Ti2NiAs (010) (P2_1/m), film thickness 5.4 Å by DFT-LDA -> density of states within about 0.2 eV of the Fermi level 1.330 states/eV per atom
In3Al2N2P3 (11-20) (R3m), film thickness 3.8 Å by hybrid DFT (HSE06) -> computed smallest direct gap 2.802 eV
NpRu2Si2 (100) (I4/mmm), film thickness 6.2 Å by DFT (r2SCAN) -> density of states within about 0.2 eV of the Fermi level 0.668 states/eV per atom, spin polarisation near the Fermi level 30.54 %, largest spin moment on one atom 3.880 μB
TiW (R3) by DFT (r2SCAN) -> lattice constant a 7.166 Å, lattice constant c 8.777 Å
TaNb2MoS8 (P-6m2), Sb_Ta center, 1/4 substitution by DFT-LDA (remark: doubtful) -> net spin moment of the cell 0.003 μB
SrAl2Te4 (P4/nbm), (100) surface, 12.3 Å film by BLYP (remark: doubtful: it includes the strain energy of another functional's geometry) -> surface energy 0.0 J/m2
Sn4PtS10 (C2/m), 2D form, 2-layer-thick film by r2SCAN+D3(BJ) -> computed smallest direct gap 1.863 eV
ZrMoGe (Pnma), (001) surface, 4.1 Å film by HSE12s -> density of states within about 0.2 eV of the Fermi level 0.872 states/eV per atom
Ag6SiSO8 (I4_1/amd) by v2-sregTM (remark: doubtful: the k-points may have missed a band edge, or a crossing of bands) -> computed gap between filled and empty levels 0.066 eV
MnIrCl6 (C2), 2D form, 1 ML by rev-vdW-DF2 -> energy of formation -0.8 eV/atom
Ti6CrMn3Ir2 (Amm2) by HSEsol -> density of states within about 0.4 eV of the Fermi level 0.228 states/eV per atom, spin polarisation near the Fermi level -54.24 %, largest spin moment on one atom 2.988 μB
lithium aluminum selenide (I-42d), Ge_Al center, Ge doping level: 10% by GW (G0W0@r2SCAN) -> computed widest gap near the Fermi level 1.981 eV, computed gap between filled and empty levels 1.345 eV; vs experiment: undoped LiAlSe2 (Pna21): band gap 3.6 eV (powder, optical band gap)
La2Pd3AuSb4 (P-4m2), Au_La⁰ center, 30-atom supercell, elemental reference states by hybrid DFT (HSE06) (remark: doubtful: it includes the strain energy of another functional's geometry) -> defect formation energy 4.7 eV
Ca2Ag2BiSb (Pmc21) by DFT-LDA -> computed band gap 0.0 eV
Ta4Mo2C5 (C2) by DFT (r2SCAN) -> mean distance from Mo to its 5 nearest neighbours 2.199 Å, mean distance from Ta to its 5 nearest neighbours 2.186 Å
Li2FeAlO4 (Pmn2_1), S_O center (site 2 of 3), 1/16 substitution by DFT (PBEsol) -> net spin moment of the cell 20 μB, largest spin moment on one atom 3.911 μB